At the M06-SX level, RbCaH3 (space group Pm-3m) shows a calculated minimum vertical band gap of 4.945 eV.

According to TPSSh, AsLi2O4Tl (space group #121) has a calculated minimum vertical band gap of 3.722 eV.

At the HSE level, Ba2ScVO6 (space group Fm-3m) shows a calculated minimum vertical band gap of 2.805 eV.

According to PBE0+SOC, Al7As5Bi3In (space group #160) (constrained to the InAl7As5Sb3 lattice) has a calculated minimum vertical band gap of 0.630 eV.

At the HSE level, MgTlCl3 (space group Pm-3m) shows a calculated minimum vertical band gap of 5.418 eV.

At the DD-r2SCANH level, Br7Ca2IPb2 (space group #8) shows a calculated minimum vertical band gap of 5.090 eV.

At the DD-RSH-CAM level, B2InN4Sc (space group #121) (constrained to the InGaB2N4 lattice) shows a calculated minimum vertical band gap of 3.889 eV.

At the HISS+SOC level, Cu2HgSe4Si (space group #121) ((001) biaxial strain, ε∥ = -4.5%, ε⊥ = 0) shows a calculated minimum vertical band gap of 1.876 eV, a strain energy Es of 48.45 meV per atom and a mean in-plane stress (negative in compression) of -8.551 GPa.

Experimentally, unstrained InSe (rhombohedral, R3m) has a smallest direct gap of 1.35 eV. At the rev-vdW-DF2 level, γ-InSe (space group R3m) (-0.8% uniaxial strain along [11-20]) shows a calculated minimum vertical band gap of 0.210 eV.

According to B1WC, HgMgTe4Zn2 (space group #121) has a calculated minimum vertical band gap of 1.720 eV.

At the rVV10 level, Mg2SSe3Zn2 (space group #156) shows a calculated minimum vertical band gap of 1.247 eV.

In the lab, AgAlS2 (I-42d) shows a band gap of 3.19 eV (the energy of the direct band-edge exciton, at 300 K, by thermoreflectance spectroscopy, on a single crystal). At the HSE level, AgAlS2 (space group #156) ((11-20) biaxial strain, ε∥ = -2.4%, ε⊥ = 0) shows a calculated minimum vertical band gap of 3.233 eV, a strain energy Es of 14.80 meV per atom and a mean in-plane stress (negative in compression) of -5.641 GPa.

According to AM05+SOC, LiNaRaSe4Sn (space group #82) (+2.4% uniaxial deformation along [001]) has a calculated minimum vertical band gap of 1.940 eV.

At the HSE level, wurtzite BSb shows a calculated minimum vertical band gap of 2.004 eV.

According to HSE, AlInN4Sc2 (space group #6) (-2% uniaxial deformation along [010]) has a calculated minimum vertical band gap of 3.133 eV.

At the N12-SX level, NaSTeY (space group #160) (constrained to the YInSTe lattice) shows a calculated minimum vertical band gap of 2.153 eV.

According to DD-RSH-CAM, Ba2ClGaO3 (space group #129) (constrained to the Ba2ScO3Cl lattice) has a calculated minimum vertical band gap of 4.572 eV.

According to r²SCAN, Ca4N4Sn (space group #2) (constrained to the Ca4TiN4 lattice) has a calculated minimum vertical band gap of 1.612 eV.

At the HSE12s level, Al3PSb2 (space group #119) (at p = 3 GPa) shows a calculated minimum vertical band gap of 1.431 eV.

According to HSE, AsB2Cs6P3 (space group #1) has a calculated minimum vertical band gap of 2.463 eV.

At the DD-r2SCANH level, Li2S2Sr (space group #164) (constrained to the Li2SrSe2 lattice) shows a calculated minimum vertical band gap of 5.248 eV.

According to mBJ, InN4Sc2Y (space group #123) ((001) in-plane biaxial strain of +1%) has a calculated minimum vertical band gap of 1.441 eV.

In the lab, unstrained OZn (P63mc) shows a band gap of 3.2 eV (300 K). At the WC level, OZn (space group #156) ((0001) in-plane biaxial strain of +1.2%) shows a calculated minimum vertical band gap of 0.591 eV.

According to HSEsol, LuO4Ta (space group #36) has a calculated minimum vertical band gap of 5.462 eV and a harmonic average of the effective mass of holes over crystal directions of 1.764 mₑ.

At the r2SCAN+D3(BJ)-ATM+SOC level, MgSeTe2Zn2 (space group #44) (shear strain of +4.5% between the [100] and [010] directions) shows a calculated minimum vertical band gap of 1.994 eV.

According to B1WC, Pb2Se3TeZn2 (space group #6) has a calculated minimum vertical band gap of 1.752 eV.

According to mBJ, InN4ScY2 (space group #65) (at p = 4 GPa) has a calculated minimum vertical band gap of 1.801 eV.

At the v2-sregTM level, AsB4PSb2 (space group #160) (-1% uniaxial deformation along [11-20]) shows a calculated minimum vertical band gap of 1.339 eV.

According to DFT-LDA, tetragonal S2Si (space group #122) has a calculated minimum vertical band gap of 3.139 eV.

According to HSE06+D3(BJ), Mo3S2SeTe3 (space group #8) (at p = 4 GPa) has a calculated minimum vertical band gap of 1.424 eV.

Experimentally, MgN2Si (Pna21) has a smallest direct gap of 6.35 eV (film, optical transmittance). At the DFT-LDA level, orthorhombic MgN2Si (space group #33) ((100) in-plane biaxial strain of +0.75%) shows a calculated minimum vertical band gap of 4.659 eV.

At the GAM level, GaO4V (space group #82) shows a calculated minimum vertical band gap of 3.354 eV.